First-principles data

WC gives Au₃InBi in P3m1 ((0001) plane strained biaxially by +1%) (remark: doubtful) a strain energy per atom of 1.815 meV atom⁻¹.
rVV10 predicts that C₈H₅NiS₅ in P2₁ has a volume per atom of 13.8 Å³/atom. Experiment gives C8H5NiS5 (P21) a volume of 14.36 Å³/atom (293 K, diffraction).
MACE-MPA-0 (machine-learned potential) predicts that NaLaTi₂O₆ in P4/mmm has a formation energy per atom of -3.19 eV/atom.
r2SCAN meta-GGA gives PbB₂HfO₆ in R-3 a volume per atom of 12.2 Å³/atom.
r2SCAN meta-GGA predicts that Mn₆FeGaO₂ in Fm-3m has a bulk elastic modulus of 73 GPa.
PBEsol+D3 gives NaCaSb in F-43m a calculated bandgap of 2.08 eV.
DD-r²SCANH gives γ-GaSe (uniaxial strain ε = +1.6% along [1-100]) a calculated min. direct gap of 1.942 eV. In experiments on unstrained GaSe (R3m), the band gap is 2.0 eV.
r2SCAN meta-GGA predicts that Ca3YPt4 in I4/mmm (+1.5% uniaxial strain along [001], other dimensions held) has a mean nearest-neighbour distance of 2.993 Å, a minimum first-shell distance around Ca of 2.977 Å and a maximum first-shell bond length around calcium of 3.563 Å.